With MACE-MPA-0 (machine-learned potential), we obtain for Y2PTe2O (space group P-3m1, trigonal) (remark: without LO-TO splitting) a top zone-centre optical mode of 240 cm^-1.
Calculations on InAlN2 (space group P3m1) with PET-OMat-S (machine-learned potential) (remark: without LO-TO splitting) yield a top zone-centre optical mode of 694 cm^-1.
Calculations on SnGeO4 (space group P21/c, monoclinic) ((001) plane strained biaxially by +1.6%, remaining dimensions unchanged) with rigid-ion Morse (force field) (remark: without LO-TO splitting) yield a top zone-centre optical mode of 830 cm^-1.
With PET-OMat-S (machine-learned potential), we obtain for cubic sodium selenoantimonate (remark: without LO-TO splitting) a top zone-centre optical mode of 239 cm^-1.
Calculations on SrZrI2 (space group P-3m1, trigonal) with SevenNet-l3i5 (machine-learned potential) (remark: without LO-TO splitting) yield a top zone-centre optical mode of 157 cm^-1.
Calculations on ScGaAl2N4 (space group P3m1, trigonal) with LDA (remark: without LO-TO splitting) yield a top zone-centre optical mode of 786 cm^-1.
When WSSe (Janus 2H-type monolayer, P3m1) is measured, the highest zone-centre phonon is 423 cm⁻¹ (monolayer, 10 K, Raman). With PBE+D3(BJ), we obtain for WSSe (space group P-6m2, hexagonal) (remark: without LO-TO splitting) a top zone-centre optical mode of 424 cm^-1.
When In3P2Sb (alloy, F-43m) is measured, the highest zone-centre phonon is 295 cm⁻¹ (film, room-temperature Raman scattering). Calculations on In3P2Sb (space group I-4m2, tetragonal) (under an applied pressure of 1.5 GPa) with GGA-PBEsol (remark: without LO-TO splitting) yield a top zone-centre optical mode of 307 cm^-1.